Computed values

Compound; Space group; Case; Functional; Remark; Result; measured
thallous tungstate (Tl2WO4); Fdd2, #43; -; GGA-PBE; -; computed smallest direct gap 3.38 eV; -
LiScTi2O6; R3, #146; -; r²SCAN; -; computed energy band gap 3.98 eV; -
KCN; Pmmn; -; GGA-PBE; -; net spin moment 0.00 μB/atom; -
Fe4B6O13; I-42m, #121; -; r2SCAN+U; -; atomic volume 9.3 Å³/atom; -
RaMn2OsO6; P1; -; r²SCAN; -; "crystallographic density Dx 6.77 g/cm^3; atomisation energy per atom 5.23 eV atom⁻¹"; -
lithium pentaferrite (LiFe5O8); R-3m, #166; -; r2SCAN+U; -; "maximum local magnetic moment 3.95 Bohr magnetons; spontaneous magnetization 0.40 T; E(lowest non-FM order) − E(FM) -258 meV per magnetic atom"; LiFe5O8 (spinel): saturation magnetisation = 0.375 T
Ca2CoNiSi6; Amm2, #38; -; r²SCAN; -; atomic volume 15.8 Å³/atom; -
NaCo4O8; I4/m, #87; -; r²SCAN; the magnetic order is undecided; net spin moment 0.00 μB/atom; -
NaAu2; P63/mmc; -; r²SCAN; -; "crystallographic density Dx 11.37 g/cm^3; decomposition energy ΔEd (compound minus competing phases) 23 meV/atom; atomisation energy per atom 3.00 eV atom⁻¹; density of states at the Fermi energy 0.24 per eV per atom"; -
NaCuNiF6; Pc, #7; -; r2SCAN+U; -; atomic volume 11.7 Å³/atom; -
calcium aluminum silicon nitride (CaAlSiN3); Cc, #9; -; r²SCAN; -; atomic volume 11.7 Å³/atom; -
Tl4Sb2Te5; R-3m, #166; -; r2SCAN+rVV10; -; "G-modulus 17.6 GPa; Young's modulus (Y) 43.8 GPa"; -
Rb2NaRuCl6; P-3m1; -; r2SCAN+rVV10; -; atomic volume 26.8 Å³/atom; -
monoclinic trisodium hexafluoroaluminate; -; -; r²SCAN; -; compression modulus 58 GPa; -
Tl2MnSnTe4; I-42m, #121; -; GGA-PBE; -; atomic volume 33.6 Å³/atom; volume = 31.72 Å³/atom (175 K, diffraction)
NaInS2; P2; start: r²SCAN; G0W0 from r2SCAN; -; "lowest direct r2SCAN+G0W0 bandgap 1.81 eV; energy difference between the lowest direct and fundamental quasiparticle gaps (G₀W₀, r²SCAN starting point) 0.60 eV"; -